DFT results

[rev-vdW-DF2] matlockite-type SrFBr (P4/nmm): electron effective mass = 0.32 electron masses
[DFT-PBEsol] tetragonal SrTiO3: electron effective mass = 0.58 electron masses; vs experimental value: electron mass = 1.5 m_e (single crystal, quantum oscillations)
[DFT-PBEsol] Pb3Ti2ZrO9 (P4/mmm): electron effective mass = 0.71 electron masses
[DFT-PBE] Al1 Ga1 O6 Y2 (P-6m2, #187): electron effective mass = 0.45 electron masses
[DFT-PBEsol] α-LiBO2, -0.75% uniaxial strain parallel to [001]: electron effective mass = 0.62 electron masses
[DFT-r2SCAN] Ge1 O4 Si1 (I-4m2, #119): electron effective mass = 0.39 electron masses
[RPBE] Na2 O3 Te1 (Pma2, #28): electron effective mass = 0.97 electron masses
[DFT-r2SCAN] Hf1 N8 Si5 (I-4, #82): electron effective mass = 0.81 electron masses
[DFT (LDA)] Ge2 O6 Sn1 (C2, #5), -2% (010) biaxial strain (remark: doubtful: it relaxed to a cell whose proportions differ from the given one's by over 8%): electron effective mass = 0.32 electron masses
[DFT (LDA)] CdZn3S3Se (Cm), -0.8% biaxial strain in the (001) plane: electron effective mass = 0.12 electron masses
[AM05] O6 Si2 Zr1 (C2, #5): electron effective mass = 0.81 electron masses
[DFT-PBE] Bi4 Ca1 Mg4 Sr1 (P2/m, #10) (remark: doubtful): electron effective mass = 0.26 electron masses
[PW91] Cs4SnS4 (P-43m): electron effective mass = 0.45 electron masses
[RPBE] Br1 N1 Zr1, two-dimensional structure, -2% in-plane biaxial strain: electron effective mass = 0.56 electron masses
[DFT-PBEsol] Cs1 Si1 (I41/acd, #142), +1.5% (100) biaxial strain (remark: doubtful): electron effective mass = 0.52 electron masses
[DFT-PBE] In1 N5 Sc4 (R-3m, #166), -2% (0001) biaxial strain: electron effective mass = 0.36 electron masses
[DFT-PBE] Hf1 O4 Si1 (P2/c, #13), at a pressure of 8 GPa: electron effective mass = 1.49 electron masses
[AM05] Ga1 Li2 O4 Rh1 (P-3m1, #164): electron effective mass = 0.39 electron masses
[DFT-r2SCAN] calcite-type SrCO3 (R-3c), -3% uniaxial strain along [1-100]: electron effective mass = 0.70 electron masses
[DFT-PBE] WMoS2Se2 (P-6m2): electron effective mass = 0.63 electron masses
[DFT-PBE] Ga1 N6 Sc2 Y3 (Cm, #8): electron effective mass = 0.25 electron masses
[DFT-PBE] C1 Mg2 O6 Si1 (R32, #155) (remark: doubtful): electron effective mass = 0.71 electron masses
[optB88-vdW] Ba2 Hg1 Mg1 O4 (P4/mmm, #123): electron effective mass = 0.70 electron masses
[DFT-PBEsol] N11 Na3 V6 (P4bm, #100), +2.4% (100) biaxial strain: electron effective mass = 1.52 electron masses
[DFT-PBE] Ge1 N4 Si2 (P21/m, #11), +2% uniaxial strain parallel to [010] (remark: doubtful): electron effective mass = 0.46 electron masses
[DFT-PBEsol] K1 La1 O6 Ti2 (Amm2, #38), -2% uniaxial strain parallel to [100] (remark: doubtful): electron effective mass = 0.77 electron masses
[r2SCAN+D3(BJ)] Cu2InAlSe4 (P-3m1): electron effective mass = 0.31 electron masses
[LAK] Pb5SSe2Te2 (R3m), +2.4% biaxial strain in the (0001) plane, other dimensions held: electron effective mass = 0.18 electron masses
[DFT-r2SCAN] Cs2Sn2Cl3Br3 (Pmm2), +1.2% biaxial strain in the (001) plane: electron effective mass = 0.25 electron masses
[GFN1-xTB (tight binding)] Ge1 Si6 (R3m, #160), +2% (0001) biaxial strain: electron effective mass = 0.37 electron masses
[DFT (LDA)] Li2 Nb1 O6 Ta1 (R-3, #148), -1.2% uniaxial strain parallel to [0001]: electron effective mass = 0.59 electron masses
[DFT-PBEsol] Mo1 Te6 W2, two-dimensional structure: electron effective mass = 0.43 electron masses